DFT results

formula	space group	method	remark	calculated energy band gap [eV]	expt.
C18H13N3	P-1	HSE06	-	2.80	-
Br3Pb	C2/m	HSE06	-	2.58	-
Sr2ZrIrO6	I4/m	HSE06	-	0.24	-
CaY2S4	Pnma	HSE06	-	2.71	-
Mg2PtZn3	R-3m	r2SCAN	-	0.00	-
Ag2FeNpO6	C2/m	HSE06	-	1.97	-
AlO6PdSr2	R-3m	r2SCAN	-	0.00	-
Ru2Ti3W	P4/mmm	r2SCAN	-	0.00	-
Br6CdInNa	P312	HSE06	-	3.55	-
H5MgRb3	I4/mcm	HSE06	-	4.04	-
STe2Y	Cmcm	HSE06	-	0.00	-
C8H6BrCl3O	P-1	HSE06	-	4.70	-
AgGaTe2	I-42d	GW (G0W0@r²SCAN)	-	1.41	band gap = 1.32 eV (chalcopyrite, 300 K)
InO6PtTe	P4_2nm	HSE06	-	0.00	-
GeMg2N4Si	Pmn2_1	HSE06	-	3.97	-
K4Np3Se8Tl	R-3m	HSE06	-	0.00	-
Al10Mn	Fd-3m	r2SCAN	-	0.00	-
Ca4BiAsBr2	P2/m	HSE06	-	1.27	-
AgZrCl6	C2/m	HSE06	-	1.59	-
HfPd5Si	P4/mmm	r2SCAN	-	0.00	-
MnO6Sb2	P321	HSE06	-	1.95	MnO6Sb2 (P321): band gap = 1.78 eV (nanostructure, photoacoustic spectroscopy)
α-O3W	P4/nmm	HSE06	-	1.74	O3W (γ, monoclinic I): band gap = 2.6 eV (298 K)
Cl6CrInPb	P312	HSE06	-	2.30	-
kingstonite (Rh3S4)	-	r2SCAN	-	0.00	-
Ba2Cu3F14Zn	C2/c	HSE06	-	2.03	-
Al2CuO4	P1	r²SCAN+U	-	0.67	-
Ba2IrMgO6	Fm-3m	HSE06	-	1.64	-
K2Li14Pb3O14	Immm	HSE06	-	3.43	-
CaO9Zr4	C2/m	HSE06	-	3.46	-
GePd3Se	Pmc2_1	HSE06	-	0.00	-
Mn2GeTe2F2	P-4m2	HSE06	-	0.42	-
AlHoO6Te	P-31c	HSE06	4f levels left out	5.58	-